Calculated properties

| Formula | Space group | Case | measured | Functional | Remark | Result |
|---|---|---|---|---|---|---|
| tetragonal Ba3ScPt4 | No. 123 | - | - | HSE03 | - | density of states within about 0.2 eV of the Fermi energy 0.261 states/eV per atom |
| c-hafnium(IV) nitride | - | (110) biaxial strain, ε = -3% | unstrained Hf3N4 (I-43d): band gap = 1.8 eV (at an unstated temperature, by x-ray absorption and emission) | rMS-RPBEl | - | calculated bandgap energy 1.09 eV |
| trigonal Ni2AgIn2 | No. 156 | - | - | HSE06 | - | minimum optical phonon frequency ω_min at the Γ point (imaginary modes negative) 95.99 1/cm |
| TiSb4 | Ibam | - | - | HSE06+D3(BJ) | - | formation energy -0.15 eV per atom |
| VAu3 | P63/mmc | - | - | MACE-MPA-0 (machine-learned potential) | not the ground state | mean atomic volume 17.3 A^3/atom |
| tetragonal Au2AsPO8 | No. 81 | - | - | TM | - | orientationally averaged effective hole mass (harmonic average) 3.116 m_0 |
| monoclinic Sr2Ca4SeTe5 | No. 12 | [010] axis strained uniaxially by -2% | - | r2SCAN | doubtful | electron effective mass m* 0.36 m_0 |
| orthorhombic HfVNi4 | No. 59 | in the unit cell of VMoNi4 | - | PBEsol | - | density of states within about 0.4 eV of the Fermi energy 0.827 states/eV per atom |